DFT results

mTASK gives half-Heusler NaCdAs a calculated band gap of 0.7 eV.
HISS predicts that an intermetallic Cu$_{2}$Al(10$\bar{1}$0) slab [P$\bar{3}$m1] (thickness t = 3.6 Å) has a calculated band gap of 0.0 eV.
HSE gives MgNi2In [P63/mmc] a calculated band gap of 0.0 eV.
GGA-PBEsol predicts that Ba$_{4}$ZnHgAsP$_{3}$ [P1] has a calculated band gap of 0.3 eV.
LDA+SOC gives a B$_{2}$PAs(110) slab [I$\bar{4}$2d] (thickness t = 11.5 Å) (remark: doubtful: the gap is so narrow that the bands may be crossed or inverted) a calculated band gap of 0.1 eV.
HSE gives a strontium metavanadate(110) slab [C2/m] (thickness t = 13.4 Å) (remark: doubtful: the cells may differ in a second way, such as a distortion that only some of them made, so their differences needn't come from the stated change) a calculated band gap of 3.9 eV.
BEEF-vdW predicts that the (110) surface of VMnFeGa [F-43m] (4.0 Å film) (remark: doubtful) has a calculated band gap of 0.0 eV.
PBE0 gives KIn2F7 [Cmmm] a calculated band gap of 6.8 eV.
HSE gives the (010) surface plane of strontium vanadium oxide (SrVO$_{3}$) [P2$_{1}$/m] (thickness t = 4.0 Å) a calculated band gap of 3.3 eV.
optB88-vdW predicts that a slab model of the (101) surface of intermetallic Au$_{2}$In (approximately 9 Å thick, with Bi on the outermost In sites) has a calculated band gap of 0.0 eV.
HSE12s gives an intermetallic NiCu$_{3}$(001) slab [Pmmn] (thickness t = 8.6 Å) a calculated band gap of 0.0 eV. Measurements on bulk Cu0.75Ni0.25 (alloy, Fm-3m) find a band gap of 0 eV (metallic, no gap).
HSEsol predicts that the (11$\bar{2}$0) surface plane of magnesium yttrium arsenide (Mg$_{2}$YAs$_{2}$) [P$\bar{3}$m1] (thickness t = 10.7 Å) has a calculated band gap of 0.0 eV.
HSE predicts that an intermetallic V$_{3}$Ru$_{4}$Zn(11$\bar{2}$0) slab [R$\bar{3}$m] (thickness t = 10.5 Å) has a calculated band gap of 0.0 eV.
GGA-PBEsol gives the (100) surface plane of scandium indium gallium nitride (Sc$_{2}$In$_{2}$GaN$_{5}$) [C2/m] (thickness t = 9.2 Å) a calculated band gap of 0.0 eV.
r2SCANh predicts that Zn$_{2}$Sn$_{2}$SiGeO$_{10}$ [C2] has a calculated band gap of 3.8 eV.
vdW-DF2 predicts that MoPt [Pmma] has a calculated band gap of 0.0 eV.
HSE predicts that the (101) surface of Rb2Hg2SnI4 [I4/mmm] (6.3 Å film) has a calculated band gap of 1.5 eV.
HSEsol gives the (11$\bar{2}$0) surface plane of strontium platinum arsenide (SrPtAs) [P$\bar{6}$m2] (thickness t = 4.3 Å) a calculated band gap of 0.0 eV. Experimentally, bulk SrPtAs (P63/mmc) has a band gap of 0 eV (a metal, no gap).
HSE gives the (110) surface of Co3Al [Fm-3m] (5.9 Å film) a calculated band gap of 0.0 eV.
LDA gives an intermetallic ScInAl(11$\bar{2}$0) slab [P$\bar{6}$m2] (thickness t = 11.6 Å) a calculated band gap of 0.0 eV.
HSE predicts that an intermetallic ZrInSn(001) slab [Cmcm] (thickness t = 6.2 Å) has a calculated band gap of 0.0 eV.
HSE predicts that the (110) surface plane of rhenium gallium silicide (ReGaSi) [P4/nmm] (thickness t = 4.5 Å) has a calculated band gap of 0.0 eV.
PBEsol+DMFT gives intermetallic PtNi$_{2}$Ga [I$\bar{4}$m2] a calculated band gap of 0.0 eV.
HSE gives an intermetallic Ru$_{5}$Rh(001) slab [C2/m] (thickness t = 8.5 Å) a calculated band gap of 0.0 eV.